NbS2Cl2 [C2/m] (on the r2SCAN+rVV10 structure) was studied in B3LYP (remark: it relaxed far from the starting structure), where its calculated direct band gap equals 2.82 eV.
CdSc2S4 [Fd-3m] was studied in rev-vdW-DF2, where its a-axis lattice constant equals 10.745 angstrom. In the lab, it shows a = 10.733 Å (spinel).
Within BLYP, rock-salt RbCl [Fm-3m] is found to have an electronic contribution to the dielectric constant of 2.22. Experiment gives RbCl (Fm-3m) an electronic permittivity of 2.19 (NaCl structure, square of refractive index).
Within PBE, montebrasite (LiAl(PO$_{4}$)(OH)) is found to have a calculated direct band gap of 5.78 eV.
Within vdW-DF2, cotunnite-type SnCl$_{2}$ [Pnma] is found to have a volume per atom of 29.3 A^3/atom. When it is measured, the volume is 26.49 Å³/atom (diffraction).
Ba$_{5}$Ta$_{4}$O$_{15}$ [P-3m1] (on the r2SCAN structure) was studied in r2SCAN with independent particles and HSE06's gap, where its electronic contribution to the dielectric constant equals 4.26.
rocksalt EuTe was studied in AM05, where its a-axis lattice constant equals 6.405 angstrom. In experiments on it, a = 6.594 Å (NaCl type, 298 K).
Within vdW-DF-cx, ZrB12 [Fm-3m] is found to have an a-axis lattice constant of 7.402 angstrom. When ZrB12 (Fm-3m) is measured, a = 7.41 Å (D2f).